Calculations on an As-on-Te substitution (As_Te) in tetragonal Hg₄S₂SeTe (I4̄2m, No. 121) (1 in every 4 substituted) with PET-OMat-S (machine-learned potential) yield a substitution energy of 0.86 eV.
Calculations on monoclinic CdLi₂Se₂SiTe₂ (C2, No. 5) with HSE yield a volume of 27.0 Å³ per atom.
Calculations on orthorhombic AgCNS with PET-MAD-S 1.6 (machine-learned potential) yield a formation energy of 0.17 eV per atom. In the lab, AgCNS (C2/c) shows a formation enthalpy of 88 kJ/mol (298 K).
With HSE, we obtain for Cl substituting for S (site 4 of 4) in Cd5ZnS6 (R3) (1 in 12) (remark: doubtful: it includes the strain energy of another functional's geometry) a substitution energy of 1.06 eV.
Calculations on a Cu-on-Au substitution (Cu_Au) in tetragonal cobalt gold sulfide (Co₂AuS₄) (I4₁/amd, No. 141) (1 in every 4 substituted) with r²SCAN yield a lattice constant a of 6.790 Å, a lattice constant c of 9.623 Å, a mean distance from the doped site to its 4 nearest neighbours of 2.272 Å and a change in volume per atom of -1.677 %.
Calculations on Ag substituting for Ru (site 1 of 3) in Ru2Ge3 (P-4c2) (1 in 16) with r²SCAN yield a substitution energy of 3.54 eV.
With HSE06+D3(BJ), we obtain for Ta2MoS5Se (Cm) a density of states within about 0.4 eV of the Fermi level of 0.437 states/eV per atom.
With r²SCAN, we obtain for a Na-on-Ga substitution (Na_Ga) in wurtzite gallium(III) nitride (1 in every 18 substituted) (remark: doubtful) an extinction coefficient at 193 nm of 1.038.